Computed values

Pb4Hf2TiSnO12 (Imm2, no. 44) was studied in MACE-MPA-0 (machine-learned potential), where its V/N equals 14.2 A^3/atom.
MgHg2Te3 (I-4m2) was studied in DFT (PBEsol), where its V/N equals 34.2 A^3/atom.
Experiment gives Pt (Fm-3m) a volume of 15.08 Å³/atom (diffraction). fcc platinum was studied in MACE-MPA-0 (machine-learned potential), where its V/N equals 15.7 A^3/atom.
BiSbTe3 (Immm, no. 71) was studied in DFT (PBE), where its V/N equals 33.2 A^3/atom.
Within DFT (PBEsol), IrPd2Ni3Si3 (Amm2) is found to have a V/N of 12.3 A^3/atom.
Experiment gives GaP (F-43m) a volume of 20.24 Å³/atom (diffraction). Within PET-MAD-S 1.6 (machine-learned potential), wurtzite GaP (P63mc) is found to have a V/N of 20.2 A^3/atom.
In the lab, Bi (R-3m) shows a volume of 35.38 Å³/atom (diffraction). Within PET-OMat-S (machine-learned potential), α-bismuth is found to have a V/N of 36.7 A^3/atom.
In4Ga2P3As3 (Cm, no. 8) was studied in r2SCAN meta-GGA, where its V/N equals 25.2 A^3/atom.
ordered SnS0.5Se1.5 (Pm, no. 6) was studied in PBE+D3(BJ), where its V/N equals 24.7 A^3/atom.
Within PET-OMAD-S+D3(BJ) (machine-learned potential), niobium phosphide (NbP) (I4_1md, no. 109) is found to have a V/N of 15.0 A^3/atom.
LaNi2Ge2 (I4/mmm, no. 139) was studied in DFT (PBEsol), where its V/N equals 16.9 A^3/atom.
NbV5Sn2 (P-4m2, no. 115) was studied in DFT (PBE), where its V/N equals 15.9 A^3/atom.
Zr2TiMoSi8 (P2, no. 3) was studied in SevenNet-0 (machine-learned potential), where its V/N equals 15.2 A^3/atom.
Within MACE-MPA-0+D3(BJ) (machine-learned potential), ordered Cd0.25Hg0.25Zn0.5Se (Pm, no. 6) is found to have a V/N of 25.9 A^3/atom.
Within DFT (PBEsol), LaAl2GaO6 (R3) is found to have a V/N of 10.4 A^3/atom.
Within DFT (PBEsol), TiSnO4 (P2_1/c, no. 14) is found to have a V/N of 10.3 A^3/atom.
Within DFT (PBEsol), Cs3Sn2PbI9 (P-3m1, no. 164) is found to have a V/N of 47.0 A^3/atom.
Within PET-OMAD-S (machine-learned potential), L12 Pd3Pt (Pm-3m, no. 221) is found to have a V/N of 14.6 A^3/atom.
Within DFT (PBEsol), ordered InSe0.75S0.25 (P2_1, no. 4) is found to have a V/N of 24.8 A^3/atom.
ordered Ga1.5Al0.5O3 (Cm, no. 8) was studied in r2SCAN meta-GGA, where its V/N equals 10.2 A^3/atom.
Within DFT (PBEsol), Ag2PdSn (P21/m) is found to have a V/N of 17.2 A^3/atom.
Within MACE-MPA-0+D3(BJ) (machine-learned potential), IGZO (InGaZnO4) (R3m, no. 160) is found to have a V/N of 12.0 A^3/atom.
Within DFT (PBEsol), Cs2AgInBrCl5 (I4mm) is found to have a V/N of 28.7 A^3/atom.
Within SevenNet-0 (machine-learned potential), LiSbSe2 (Cm, no. 8) (remark: doubtful) is found to have a V/N of 24.2 A^3/atom.